DFT results

Formula, Symmetry, System, expt., Method, Result
tetragonal SZO, -, +2.4% biaxial strain in the (001) plane, "unstrained SrZrO3 (tetragonal perovskite, I4/mcm): density = 5.3 g/cm³ (1173 K, theoretical density); unstrained SrZrO3 (tetragonal, I4/mcm): a = 5.85, c = 8.295 Å (high-temperature form, above 900 C)", DFT (PBEsol), a 5.882 Å; lattice parameter c 8.237 Å; density ρ 5.287 g cm⁻³; mean nearest-neighbor separation 2.200 Å; shortest Sr–neighbor distance in the first coordination shell 2.634 Å; first-shell Sr bond distance (max.) 2.941 Å
Sr₃HfSn₂O₉, Cmmm, at 2 GPa, -, DFT-LDA, a 5.683 Å; b-axis length 17.05 Å; lattice parameter c 4.037 Å; density ρ 6.984 g cm⁻³; mean nearest-neighbor separation 2.171 Å; average distance from the Sn site to its 6 nearest neighbors 2.010 Å
In₆Se₇, P2₁/m, -1.5% biaxial strain in the (100) plane, "In6Se7 (P21/m): a = 9.433, b = 4.068 Å (300 K, powder X-ray diffraction, on the paper's own axes)", DFT (PBEsol), a 9.518 Å; b-axis length 4.008 Å; lattice parameter c 17.24 Å; density ρ 6.372 g cm⁻³; mean nearest-neighbor separation 2.715 Å; shortest Se–neighbor distance in the first coordination shell 2.653 Å
Ni₃Ga₂Sb₂, C2/m, -, -, DFT (PBE), a 12.28 Å; b-axis length 3.826 Å; lattice parameter c 5.698 Å; density ρ 7.676 g cm⁻³; mean nearest-neighbor separation 2.442 Å; lattice angle β of the conventional cell 115.3 °
Sn₇Ge₃Si₆, Pm, -, -, DFT (r2SCAN), a 7.334 Å; b-axis length 4.178 Å; lattice parameter c 13.95 Å; density ρ 4.730 g cm⁻³; mean nearest-neighbor separation 2.528 Å; lattice angle β of the conventional cell 90.19 °
Ge₂Sc₂Te₅, P3̄m1, -0.75% uniaxial strain along [0001], -, rev-vdW-DF2, a 4.176 Å; lattice parameter c 16.93 Å; density ρ 5.672 g cm⁻³; mean nearest-neighbor separation 2.915 Å; shortest Te–neighbor distance in the first coordination shell 2.842 Å; first-shell Te bond distance (max.) 3.062 Å
MgZnO₂, C2/m, -, -, DFT (PBEsol), a 5.198 Å; b-axis length 8.995 Å; lattice parameter c 5.205 Å; density ρ 5.292 g cm⁻³; mean nearest-neighbor separation 2.104 Å; lattice angle β of the conventional cell 109.7 °
Si₄Ge₃Sn, Pm, +2% biaxial strain in the (001) plane, -, DFT (PBEsol), a 6.698 Å; b-axis length 4.060 Å; lattice parameter c 6.824 Å; density ρ 4.017 g cm⁻³; mean nearest-neighbor separation 2.413 Å; shortest Sn–neighbor distance in the first coordination shell 2.549 Å
InAlPSb, Pmm2, -2% uniaxial strain along [001], -, DFT (PBEsol), a 4.233 Å; b-axis length 4.303 Å; lattice parameter c 5.888 Å; density ρ 4.561 g cm⁻³; mean nearest-neighbor separation 2.518 Å; shortest P–neighbor distance in the first coordination shell 2.433 Å
PtNi₂CuAl₂, P4mm, -, -, DFT (PBE), a 2.950 Å; lattice parameter c 8.757 Å; density ρ 9.366 g cm⁻³; mean nearest-neighbor separation 2.503 Å
SnMgO2, -, sheet, -, DFT (r2SCAN), a 4.400 Å; b-axis length 4.945 Å; mean nearest-neighbor separation 2.000 Å; separation of the outermost nuclei along the surface normal 6.790 Å; shortest O–neighbor distance in the first coordination shell 1.934 Å; first-shell O bond distance (max.) 2.836 Å
Ag₃VO₄ (silver orthovanadate), P1̄, +1% biaxial strain in the (001) plane, -, DFT (r2SCAN), a 5.036 Å; b-axis length 5.677 Å; lattice parameter c 9.474 Å; density ρ 6.241 g cm⁻³; mean nearest-neighbor separation 1.914 Å; shortest Ag–neighbor distance in the first coordination shell 2.154 Å
ZnIn2Se4, I-4, +1.5% biaxial strain in the (001) plane, "unstrained ZnIn2Se4 (defect chalcopyrite, I-4): a = 5.711, c = 11.42 Å (298 K), density = 5.44 g/cm³", DFT (r2SCAN), a 5.834 Å; lattice parameter c 11.45 Å; density ρ 5.204 g cm⁻³; mean nearest-neighbor separation 2.519 Å; shortest Zn–neighbor distance in the first coordination shell 2.482 Å; first-shell Zn bond distance (max.) 2.482 Å
PdNi2ZnSb4, P2/m, -1.5% biaxial strain in the (100) plane, -, DFT (PBE), a 5.391 Å; b-axis length 4.079 Å; lattice parameter c 7.096 Å; density ρ 8.261 g cm⁻³; mean nearest-neighbor separation 2.631 Å; shortest Zn–neighbor distance in the first coordination shell 2.695 Å
Ag₂B, P4₂/mnm, -, -, DFT (PBE), a 5.085 Å; lattice parameter c 3.660 Å; density ρ 7.949 g cm⁻³; mean nearest-neighbor separation 2.212 Å
Sr₂Sc₂FeO₆, P1, -, -, PBE+U, a 5.566 Å; b-axis length 5.581 Å; lattice parameter c 10.54 Å
Hf3Ti2N5, Immm, -, -, DFT (PBE), a 3.144 Å; b-axis length 4.443 Å; lattice parameter c 15.72 Å; density ρ 10.61 g cm⁻³; mean nearest-neighbor separation 2.211 Å
BiSb3Te6, R3m, -1.2% uniaxial strain along [1-100], -, PBE+D3(BJ), a 4.265 Å; lattice parameter c 60.23 Å; density ρ 6.983 g cm⁻³; mean nearest-neighbor separation 3.039 Å; shortest Sb–neighbor distance in the first coordination shell 2.998 Å; first-shell Sb bond distance (max.) 3.152 Å
WMo₂S₆, Cm, -0.75% uniaxial strain along [010], -, PBE+D3(BJ), a 15.08 Å; b-axis length 3.131 Å; lattice parameter c 7.039 Å; density ρ 6.106 g cm⁻³; mean nearest-neighbor separation 2.398 Å; shortest W–neighbor distance in the first coordination shell 2.400 Å
Cs2LiInBr6, Fm-3m, at 1.5 GPa, -, DFT (PBEsol), a 10.58 Å; density ρ 4.861 g cm⁻³; mean nearest-neighbor separation 2.860 Å; average distance from the Li site to its 6 nearest neighbors 2.637 Å
Ba₂ZrSnO₆, Fm3̄m, -, -, DFT (r2SCAN), a 8.337 Å; density ρ 6.655 g cm⁻³; mean nearest-neighbor separation 2.251 Å
spinel GeFe₂O₄, -, -, "a = 8.411 Å (spinel, normal spinel), density = 5.51 g/cm³ (brunogeierite, calculated from X-ray cell)", DFT (PBE), a 8.453 Å; density ρ 5.461 g cm⁻³; mean nearest-neighbor separation 1.897 Å
2H-tungsten diselenide, P6₃/mmc, +2% biaxial strain in the (0001) plane, "unstrained WSe2 (2H hexagonal, P63/mmc): a = 3.282, c = 12.96 Å (quoted from earlier work); unstrained WSe2 (P63/mmc): density = 9.2 g/cm³", PBE+D3(BJ), a 3.346 Å; lattice parameter c 12.69 Å; density ρ 9.221 g cm⁻³; mean nearest-neighbor separation 2.549 Å; shortest Se–neighbor distance in the first coordination shell 2.549 Å; first-shell Se bond distance (max.) 2.549 Å
WTi₃C₄, R3̄m, -, -, DFT (PBEsol), a 3.040 Å; lattice parameter c 29.92 Å; density ρ 7.812 g cm⁻³; mean nearest-neighbor separation 2.148 Å; shortest W–neighbor distance in the first coordination shell 2.156 Å; first-shell W bond distance (max.) 2.156 Å